First-principles data

CdZnS2 (space group P3m1); PBEsol+D3; conduction-band effective mass: 0.15 m0
bismuth oxytelluride (space group I4/mmm); WC; DOS within ~0.2 eV of EF: 0.045 states/eV per atom
SnSi3O8 (space group P2/m); DFT-PBEsol; hole eff. mass (directional harmonic avg.): 1.420 m0
diantimony tritelluride (space group R-3m), +4.5% strain along [11-20], no Poisson relaxation; PBE+D3(BJ); average nearest-neighbor distance: 3.038 Å; shortest Te–X distance (X in the first shell): 3.007 Å; maximum first-shell Te–neighbour separation r_max: 3.196 Å
Hg4S3Se (space group P3m1); DFT-PBE; polycrystalline shear modulus in the Voigt-Reuss-Hill approximation: 14.71 GPa; E_Hill: 40.01 GPa; elastic modulus C11: 68.42 GPa; elastic modulus C12: 40.78 GPa; elastic modulus C13: 32.35 GPa; elastic modulus C33: 79.59 GPa
magnesium chromite (space group Cmc21), uniaxial strain ε = +1% along [001]; rigid-ion Morse (force field); average volume per atom: 9.6 Å3/atom; vs lab value: unstrained MgCr2O4 (Fd-3m): volume 10.33 Å³/atom (diffraction)
RhCu (space group R-3m); DFT-PBEsol; average volume per atom: 12.7 Å3/atom
Al4As2NSb (space group Pm); LAK (remark: doubtful: it includes the strain energy of another functional's geometry); formation energy per atom: -0.42 eV per atom
CaCuOS (space group Pmmm); PBE+U (remark: doubtful); DOS within ~0.2 eV of EF: 0.286 states/eV per atom
Ge3Si (space group P-6m2), uniaxial strain ε = +1% along [0001]; GFN1-xTB (tight binding); average volume per atom: 23.9 Å3/atom
SnGeSi2O8 (space group Pm); r2SCAN+D3(BJ)-ATM; computed energy gap: 3.27 eV
HfWCN (space group P3m1); DFT (LDA); DOS within ~0.2 eV of EF: 0.358 states/eV per atom; mean Fermi speed: 3.694 10⁵ m/s
Re3B (space group Cmcm), uniaxial strain ε = -1% along [100]; DFT-PBE; maximum first-shell B–neighbour separation r_max: 2.242 Å; mean lateral strain ε_lat: 0.316 %
Sn3WS4Se4, sheet; DFT-PBE (remark: doubtful); work function Φ: 5.31 eV
Sn2GeSi (space group R3m), uniaxial strain ε = +1.2% along [11-20]; DFT-PBE; mean lateral strain ε_lat: -0.346 %
SnSiO4 (space group Pmn21), -0.5% (001) biaxial strain; HSE06@PBE; computed direct band gap: 3.607 eV